First-principles data

Compound; Space group; System; observed; Theory; Remark; Result
Sr₂LiAl₇; P4̄m2, No. 115; -; -; MACE-MPA-0 (machine-learned potential); -; energy of formation -0.22 eV/atom
Cs₂PbCl₅Br; I4mm, No. 107; -; -; DFT (r2SCAN); -; theoretical band gap 1.35 eV
HfPd; P4/nmm; -1.5% biaxial strain in the (110) plane; -; DFT (r2SCAN); -; "density of states within about 0.2 eV of the Fermi level 0.731 states/eV per atom; mean Fermi velocity 2.921 10⁵ m/s; energy relative to the unstrained cell 7.605 meV/atom; mean in-plane stress, positive in tension -4.564 GPa"
W₄Ta₃Mo₉; Pm3̄m, No. 221; +2.4% biaxial strain in the (110) plane; -; EAM (force field); -; "energy relative to the unstrained cell 23.84 meV/atom; mean in-plane stress, positive in tension 9.449 GPa"
YbCoIn₅; P4/mmm, No. 123; -; -; SCAN+rVV10; -; density of states within about 0.2 eV of the Fermi level 0.378 states/eV per atom
scheelite GdNbO₄; -; -1.2% biaxial strain in the (001) plane; -; DFT (PBEsol); -; "largest spin moment on one atom 6.782 μB; energy relative to the unstrained cell 3.971 meV/atom; mean in-plane stress, positive in tension -3.991 GPa"
Na₃PSe₄; Pmn2₁, No. 31; -; -; PET-MAD-S 1.6 (machine-learned potential); -; "shear modulus (Hill average) 4.46 GPa; Young's modulus (Hill average) 12.51 GPa; Poisson's ratio (Hill average) 0.404; longitudinal speed of sound in a polycrystal 3.087 km/s; transverse speed of sound in a polycrystal 1.240 km/s; elastic Debye temperature 134.9 K"
SrCaSe₄; C2/m, No. 12; -; -; DFT (PBEsol); -; volume 27.5 Å³/atom
LiMnAu₂; Fm3̄m, No. 225; -; -; DFT (PBEsol); -; "density 12.58 g/cm³; mean distance to the nearest neighbour 2.693 Å; lattice constant a 6.220 Å; mean distance from the Li site to its 8 nearest neighbours 2.693 Å"
Rh₃Ni₂; R3̄m, No. 166; -; -; revTPSS; -; "density of states within about 0.2 eV of the Fermi level 1.585 states/eV per atom; spin polarisation near the Fermi level -21.33 %; largest spin moment on one atom 0.664 μB"
Mg₃PN₃; P6₃/mmc, No. 194; -; -; PET-OMat-S (machine-learned potential); -; "elastic constant C44 81.63 GPa; Poisson's ratio (Hill average) 0.241; longitudinal speed of sound in a polycrystal 7.991 km/s; transverse speed of sound in a polycrystal 4.669 km/s; elastic Debye temperature 647.7 K"
Ag₃SbO₄; P4̄3n, No. 218; -; -; DFT (r2SCAN); -; "lattice constant a 6.270 Å; density 6.863 g/cm³; mean distance to the nearest neighbour 2.075 Å"
Cd₂AlNS₂; Cmc2₁, No. 36; on the lattice of Zn2AlNS2; -; evGW0@PBEsol; -; theoretical smallest direct gap 3.150 eV
TiPdPb; F-43m; -; -; hybrid DFT (HSE06); -; theoretical band gap 0.60 eV
RuCo₃Ni₄Ge₄; P3m1, No. 156; -; -; DFT (r2SCAN); doubtful; volume 11.9 Å³/atom
InGaS3; Cmc21; +1% uniaxial strain along [001]; -; r2SCAN+D3(BJ); -; mean electron mass 0.24 m_e
Sc2TaVO8; Amm2; -; -; mBJ; -; theoretical band gap 3.93 eV
ZrNiAuSi₂; I4̄m2, No. 119; -; -; AM05; -; energy of formation -0.61 eV/atom
MnPt₃Se₈; C2/m, No. 12; -; -; rSCAN; doubtful: it includes the strain energy of another functional's geometry; energy of formation -0.48 eV/atom
WOCl₄; I4, No. 79; -; -; r2SCAN+rVV10; -; "shear modulus (Hill average) 11.58 GPa; Young's modulus (Hill average) 28.24 GPa; elastic constant C11 18.65 GPa; elastic constant C12 10.11 GPa; elastic constant C13 8.72 GPa"
AgBiF₄; Pmn2₁, No. 31; -; -; DFT (PBEsol); -; static permittivity 28.8
Zr6GaSi; P-6m2; -; -; vdW-DF3-opt2; doubtful: it includes the strain energy of another functional's geometry; energy of formation -0.36 eV/atom
Sn₅C₄Si₃; P3m1, No. 156; -; -; DFT (PBEsol); -; volume 17.3 Å³/atom
MnPt₂Ni₃; Pmmm, No. 47; at 4 GPa; -; MS2; -; net moment 1.17 μB/atom
Tl₃WO₃F₃; R3, No. 146; at 2 GPa; -; DD-r2SCANH; -; theoretical band gap 5.08 eV
Cd3SiS2F6; P-3m1; -; -; DD-r2SCANH; -; theoretical smallest direct gap 5.276 eV
Mn₂FeGe; P4/mmm, No. 123; -; -; PBEsol+SOC; -; net moment 1.45 μB/atom
LuB₁₂; Fm3̄m, No. 225; -; -; DFT (PBEsol); -; volume 7.8 Å³/atom
RhSi₂; Fm3̄m, No. 225; on the lattice of RhGe2; -; DFT (r2SCAN); -; bulk modulus 90 GPa
CsCl-type SrS; -; at 1.5 GPa; SrS (Fm-3m) at ambient pressure: volume 27.14 Å³/atom (diffraction); AM05; -; volume 23.1 Å³/atom
Y2Se3; R-3; -; -; SevenNet-l3i5 (machine-learned potential); -; bulk modulus 41 GPa
CuTa₂Sb₃; P4̄m2, No. 115; -; -; PET-OMAD-S (machine-learned potential); -; "elastic constant C44 84.63 GPa; Poisson's ratio (Hill average) 0.268; longitudinal speed of sound in a polycrystal 4.551 km/s; transverse speed of sound in a polycrystal 2.561 km/s; elastic Debye temperature 316.6 K"